First-principles data

At the PBE0+SOC level, SrWS4 in I41/a (on the lattice of CaWS4) shows a theoretical minimum direct energy gap of 2.676 eV.

At the M05-2X level, SnPb2SiO8 in C2/m (on the lattice of SnGe2SiO8) shows a theoretical minimum direct energy gap of 7.667 eV.

At the ωB97X level, HfTi3O8 in C222 shows a theoretical minimum direct energy gap of 8.786 eV.

At the HSE06 level, Mg2CdZnSe4 in Amm2 shows a theoretical minimum direct energy gap of 2.551 eV.

According to DD-r2SCANH, CdMgZnSSe2 in Cc (+1.5% uniaxial strain along [010], other dimensions held) has a theoretical minimum direct energy gap of 3.192 eV.

According to HSE12, Pb5SSe3Te in R3m has a theoretical minimum direct energy gap of 0.888 eV.

At the HISS level, Al7PAs6 in R3m shows a theoretical minimum direct energy gap of 3.260 eV.

According to DD-r2SCANH, Ba2Mg2SeS3 in Pmm2 (-1% uniaxial strain along [001]) has a theoretical minimum direct energy gap of 3.827 eV.

According to DD-PBE0, chalcopyrite silver aluminum sulfide in I-42d (ε = +2% along [001], all other strain components zero) has a theoretical minimum direct energy gap of 3.336 eV. Experiment gives unstrained AgAlS2 (I-42d) a band gap of 3.19 eV (single crystal, 300 K, thermoreflectance).

At the HSE06 level, MgCd2Se2Te in Imm2 (in the MgZn2Se2Te lattice) shows a theoretical minimum direct energy gap of 2.364 eV.

According to HSE06, BeZn3STe3 in R3m has a theoretical minimum direct energy gap of 2.272 eV.

At the TASK level, Cd4SSe3 in Cm shows a theoretical minimum direct energy gap of 2.118 eV.

According to GW (G0W0 from HSE06), 4H-zinc sulfide has a theoretical minimum direct energy gap of 3.938 eV. Experimentally, ZnS (P63mc) has a band gap of 3.85 eV (4H).

At the GW (G0W0 from PBEsol) level, K2PbBr4 in C2/m shows a theoretical minimum direct energy gap of 4.511 eV.

According to PBEsol, B4 magnesium selenide (biaxial ε_∥ = -3%, (10-10) plane) has a theoretical minimum direct energy gap of 2.476 eV. As measured, unstrained MgSe (zinc blende, F-43m) has a band gap of 4.05 eV (300 K).

At the HSE06 level, Rb2ZnGeS4 in I-42m (in the Rb2ZnGeSe4 lattice) shows a theoretical minimum direct energy gap of 3.515 eV.